[MACE-MPA-0 (machine-learned potential)] Ba5Si3 [I4/mcm, #140] (remark: without LO-TO splitting): highest Γ-point phonon frequency = 338 cm⁻¹
[PET-OMat-S (machine-learned potential)] Au2PdIn [Pmmm, #47] (remark: without LO-TO splitting): highest Γ-point phonon frequency = 147 cm⁻¹
[SevenNet-l3i5 (machine-learned potential)] LiBiS3 [R-3c] (remark: doubtful: it relaxed to a cell whose proportions differ from the given one's by over 8%; without LO-TO splitting): highest Γ-point phonon frequency = 393 cm⁻¹
[DFT (LDA)] CdZnHg2Te4 [P-42m, #111], +1% [001] uniaxial strain (remark: without LO-TO splitting): highest Γ-point phonon frequency = 172 cm⁻¹
[DFT-PBE] Cs2PtCl6 [Fm-3m] (remark: without LO-TO splitting): highest Γ-point phonon frequency = 318 cm⁻¹ [measured: highest zone-centre phonon = 338.9 cm⁻¹ (low-temperature Raman)]
[PET-OMat-S (machine-learned potential)] Co3AlSnS2 [R-3m] (remark: without LO-TO splitting): highest Γ-point phonon frequency = 437 cm⁻¹
[PET-OMat-S (machine-learned potential)] HfSnO4 [Cmmm, #65], under +3% shear between [010] and [001] (remark: without LO-TO splitting): highest Γ-point phonon frequency = 736 cm⁻¹
[DFT-PBE] ceria (CeO2) [Fm-3m, #225], -2% [110] uniaxial strain (remark: without LO-TO splitting): highest Γ-point phonon frequency = 425 cm⁻¹ [measured: unstrained CeO2 (cubic fluorite, Fm-3m): highest zone-centre phonon = 464 cm⁻¹ (ceramic, 300 K, Raman scattering)]